Task: estimate the OFR2 result for Pd2Au(001) surface [C2/c] (9.2 Å thick film).
Answer: density of states within about 0.2 eV of the Fermi energy 1.757 states/eV per atom

Q: What does DFT-HSE06 give for NbNi3 [P63/mmc]?
A: The ΔHf is -0.2 eV per atom.
Experimentally, NbNi3 (Pmmn) has a formation enthalpy of -127.2 kJ/mol (powder, calorimetry).

Task: estimate the DFT-r2SCAN result for Ti2AgAl3 [R-3m].
Answer: cell parameter a 5.231 Å and lattice parameter c 12.34 Å

Task: estimate the DFT-r2SCAN result for In4P3As(11-20) surface [P3m1] (8.4 Å thick film).
Answer: electron affinity 3.8 eV